orthorhombic Rb2VCl3F [Immm] was studied in PBEsol+SOC (remark: not the ground state), where its net magnetic moment equals 0.43 μB/atom.
hexagonal FeIr3 [P63/mmc] was studied in GGA-PBEsol (remark: not the ground state), where its net magnetic moment equals 0.63 μB/atom.
Within LDA, hexagonal TiWS2Te2 [P-6m2] (+2% strain along the [11-20] axis, no transverse cell relaxation) is found to have a net magnetic moment of 0.03 μB/atom.
In the lab, Mn3SnN (Pm-3m) shows a saturation moment per atom of 0.396 μB (perovskite, ferromagnetic, per Mn atom). Within HSE06, antiperovskite Mn3SnN [Pm-3m] is found to have a net magnetic moment of 2.74 μB/atom.
When unstrained NiTiO3 (R-3) is measured, the saturation moment per atom is 0.446 μB (in a saturating field, 1.5 K, pulsed-field magnetisation). Within PBEsol+U, ilmenite NiTiO3 [R-3] (-0.5% uniaxial strain along [0001]) (remark: not the ground state) is found to have a net magnetic moment of 0.40 μB/atom.
Within GGA-PBEsol, rhombohedral MnGe4SSe4 [R3m] (remark: not the ground state) is found to have a net magnetic moment of 0.50 μB/atom.
hexagonal NiGaO3 [P63/mmc] (+1% (11-20) biaxial strain, out-of-plane dimension fixed) was studied in HSEsol, where its net magnetic moment equals 0.20 μB/atom.
tetragonal ScRhNi2 [P4/mmm] (fixed ScRhPt2 cell) was studied in MS-B86bl, where its net magnetic moment equals 0.31 μB/atom.
rhombohedral GdKO2 [R-3m] was studied in GGA-PBEsol, where its net magnetic moment equals 1.75 μB/atom.
Within vdW-DF-cx, NbMnTe4 [P2/m] (on the lattice of IrMnTe4) is found to have a net magnetic moment of 0.66 μB/atom.
Within LDA+SOC, MnZn5 [Cmmm] is found to have a net magnetic moment of 0.42 μB/atom.
MnGa2Se4 [I-4] was studied in vdW-DF2, where its net magnetic moment equals 0.71 μB/atom.